Benchmark for C10H9NO3S (P-1)

Volume. Experiment gives 10.81 Å³/atom (296 K, diffraction). Calculations give 10 Å³/atom with r2SCAN+rVV10.